crystal	space group	case	method	remark	result	experimental value
ordered Sn0.4Ge0.6	C2/m	-	GGA-PBE	-	shortest distance between non-H atoms 2.501 Å	-
Ge3Si8Sn	P1	-	PET-OMat-S (machine-learned potential)	-	average volume per atom 22.2 A^3/atom	-
magnesium silicide	Fm-3m	-	DFT-LDA	-	G_Hill 49.25 GPa; Hill Young's modulus EH 116.0 GPa; elastic modulus C11 126.7 GPa; elastic modulus C12 26.54 GPa; elastic modulus C44 48.70 GPa; Poisson's ratio νH in the Hill approximation 0.177	shear modulus 47.6 GPa (single crystal, isotropic average of measured single-crystal elastic constants), Young's modulus 120 GPa (antifluorite), C11 121 GPa, C12 22 GPa (single crystal, 298 K, adiabatic), C44 46.4 GPa, Poisson's ratio 0.18
B4LuTi	Immm	-	MACE-MPA-0 (machine-learned potential)	-	G_Hill 228.8 GPa; Hill Young's modulus EH 522.1 GPa; largest normal-mode wavenumber at the simulation cell's Brillouin-zone center 799.9 cm⁻¹; ΔH_mix relative to LuB2 (P6/mmm) and TiB2 (P6/mmm) 84.07 meV per atom; Poisson's ratio νH in the Hill approximation 0.141; longitudinal acoustic velocity (polycrystalline average) 8.575 km s⁻¹	-
ordered Na0.5Li0.5AlSe2	C2221	(010) facet, 9.6 Å film	r2SCAN+rVV10	-	electron affinity (EA) 3.44 eV	-
In2GaAlP4	Cm	-	GGA-PBEsol	-	average volume per atom 22.7 A^3/atom	-
C5Ge3Si8	P-4	B(C) defect (site 4 of 4), 1 in 10	GGA-PBE	doubtful: it includes the strain energy of another functional's geometry	substitutional energy 0.08 eV	-
HfNbO4	P-4m2	Ta substituting for Hf, 1 in 4	GGA-PBEsol	-	a-axis lattice constant 3.539 Å; c-axis length 5.075 Å; average distance from the dopant site to its 4 nearest neighbors 1.908 Å; lattice volume change on a per-atom basis 0.573 %	-
InN3ScY	P3m1	-	HSE06 hybrid DFT	-	calculated width of the largest electronic gap close to EF 2.206 eV; calculated gap between the highest occupied and lowest unoccupied levels 2.206 eV	-
Mn4Se3Te	Amm2	sheet, 1 layer	DFT-LDA	doubtful	electron work function 4.28 eV	-
gallium(III) phosphide	-	(110) film, about 10 Å thick	GGA-PBEsol	-	a-axis lattice constant 3.844 Å; lattice constant b 5.437 Å; mean NN distance 2.336 Å; thickness between the outermost atoms 8.103 Å	-
ordered Sc0.8In0.2N	R-3m	-	AM05	doubtful: it includes the strain energy of another functional's geometry	formation energy per atom -1.50 eV per atom	-
ordered Hf0.75Zr0.25O2	P1	-	SevenNet-0 (machine-learned potential)	-	bulk modulus B 167 GPa	-
ordered Sn0.5Ge0.5S0.5Se1.5	Pm	-	PET-MAD-S 1.6+D3(BJ) (machine-learned potential)	-	G_Hill 18.60 GPa; Hill Young's modulus EH 48.06 GPa; Poisson's ratio νH in the Hill approximation 0.291	-
ordered Cd0.5Zn0.5S	P3m1	(11-20) facet, 3.9 Å film	GGA-PBEsol	-	electron affinity (EA) 3.57 eV	-
ordered Mg0.2Zn0.8Se0.6Te0.4	Cm	Zn(Te)⁰ defect (next to 4 Zn), 30-atom cell	r2SCAN meta-GGA	-	average outward displacement of the defect's nearest neighbors -0.168 Å; maximum displacement of a host atom from its unrelaxed position 0.819 Å	-
S4SnZr	P2/m	-	r2SCAN+rVV10	-	formation energy per atom -1.17 eV per atom	-
In2N5Sc2Y	I4mm	-	GGA-PBEsol	-	G_Hill 114.9 GPa; Hill Young's modulus EH 285.1 GPa; elastic modulus C11 354.1 GPa; elastic modulus C12 77.00 GPa	-
PtS	P42/mmc	(101) surface, 9.0 Å film	GGA-PBEsol	-	electron affinity (EA) 5.14 eV	-
hexagonal diamond (carbon)	-	N(C) defect, 1 in 72	r2SCAN meta-GGA	-	a-axis lattice constant 2.508 Å; c-axis length 4.164 Å; average distance from the dopant site to its 4 nearest neighbors 1.596 Å; lattice volume change on a per-atom basis 0.248 %	-
F2NbS	P4/mmm	Ta(Nb) defect, 1 in 8	GGA-PBEsol	-	density of states within about 0.4 eV of the Fermi energy 0.454 states/eV per atom	-
Al5Ta3	Pmmm	-	GGA-PBEsol	-	density of states within about 0.4 eV of the Fermi energy 0.486 states/eV per atom	-
zinc-blende tin carbide	-	-	GGA-PBE	-	average volume per atom 16.4 A^3/atom	-
CoCu3	C2/c	(001) facet, 5.3 Å film	MACE-MPA-0 (machine-learned potential)	-	surface formation energy 1.60 J m-2	-